First-principles data

At the r2SCAN level, Hg on the Cd site in cadmium tin phosphide chalcopyrite (1 of 8 replaced) shows a unit-cell parameter a of 5.935 Å, a c-axis length of 11.59 Å, a mean dopant–neighbour distance over the 4 closest atoms of 2.573 Å and a change in average atomic volume of -0.024 %.

At the r2SCAN level, Si on the Te site in tetragonal Cu2CdSnTe4 (space group I-42m, no. 121) (1 of 16 replaced) shows a unit-cell parameter a of 6.201 Å, a c-axis length of 12.35 Å, a mean dopant–neighbour distance over the 4 closest atoms of 2.453 Å and a change in average atomic volume of -1.902 %.

At the r²SCAN+rVV10 level, W2MoVSe8 (space group Pmm2) shows a unit-cell parameter a of 3.306 Å, a unit cell dimension b of 12.93 Å and a c-axis length of 5.737 Å.

According to r2SCAN, hexagonal LaTiGe3 (space group P6_3/mmc, no. 194) has a unit-cell parameter a of 6.298 Å and a c-axis length of 5.946 Å. When it is measured, a = 6.3, c = 5.915 Å (powder X-ray diffraction).

At the r2SCAN level, Cd on the Ag site in cubic SrCaAgBi (space group F-43m, no. 216) (1 of 8 replaced) shows a unit-cell parameter a of 7.859 Å, a mean dopant–neighbour distance over the 8 closest atoms of 3.461 Å and a change in average atomic volume of 0.657 %.

At the r2SCAN level, Sn on the Pb site in rhombohedral PbRu2TiO6 (space group R3, no. 146) (1 of 4 replaced) shows a unit-cell parameter a of 5.324 Å, a c-axis length of 14.20 Å, a mean dopant–neighbour distance over the 3 closest atoms of 2.050 Å and a change in average atomic volume of -1.138 %.

According to r2SCAN, Hf2NiSi2 (space group P4/mbm) has a unit-cell parameter a of 6.178 Å and a c-axis length of 4.066 Å.

According to r2SCAN, Ga substituting for Hg (site 2 of 2) in MgCdHgS3 (space group P3m1) (1 in 6) has a unit-cell parameter a of 4.128 Å, a c-axis length of 19.96 Å, a mean dopant–neighbour distance over the 4 closest atoms of 2.305 Å and a change in average atomic volume of -0.501 %.

At the r2SCAN level, monoclinic Rb6AlSb3 (space group P2_1/m, no. 11) shows a unit-cell parameter a of 10.70 Å, a unit cell dimension b of 6.271 Å and a c-axis length of 12.43 Å.

According to PBEsol, Gd on the La site in monoclinic BaLaAlS4 (space group P2_1/m, no. 11) (1 of 4 replaced) has a unit-cell parameter a of 6.569 Å, a unit cell dimension b of 6.579 Å, a c-axis length of 8.430 Å, a mean dopant–neighbour distance over the 6 closest atoms of 2.814 Å and a change in average atomic volume of -0.738 %.

At the PBEsol level, O on the N site (site 1 of 2) in monoclinic Ba2CN2BrI (space group Cm, no. 8) (1 of 8 replaced) shows a unit-cell parameter a of 10.63 Å, a unit cell dimension b of 4.824 Å, a c-axis length of 7.497 Å, a ⟨d_NN⟩ at the dopant site of 1.220 Å and a change in average atomic volume of -1.351 %.

At the r2SCAN level, Ti on the Ir site in rutile iridium dioxide (1 of 8 replaced) shows a unit-cell parameter a of 4.507 Å, a c-axis length of 3.134 Å, a mean dopant–neighbour distance over the 6 closest atoms of 1.958 Å and a change in average atomic volume of 0.011 %.

According to r2SCAN, Pb on the Ag site in wurtz-stannite Ag2CdSnS4 (1 of 8 replaced) has a unit-cell parameter a of 8.034 Å, a unit cell dimension b of 7.290 Å, a c-axis length of 6.879 Å, a mean dopant–neighbour distance over the 4 closest atoms of 2.832 Å and a change in average atomic volume of 2.343 %.

According to PBEsol, tetragonal TiFe3Al2 (space group P4/mmm, no. 123) has a unit-cell parameter a of 2.884 Å, a c-axis length of 8.544 Å, a D_calc of 6.296 g/cm3, an average nearest-neighbor distance ⟨d_NN⟩ of 2.481 Å and a shortest interatomic distance d_min of 2.476 Å.

According to r2SCAN, tetragonal Sr3LaPd4 (space group P4/mmm, no. 123) has a unit-cell parameter a of 3.696 Å and a c-axis length of 14.87 Å.

According to r2SCAN, Sr on the Ru site in FeSi-type ruthenium monosilicide (1 of 16 replaced) has a unit-cell parameter a of 4.780 Å, a mean dopant–neighbour distance over the 13 closest atoms of 2.891 Å and a change in average atomic volume of 4.574 %.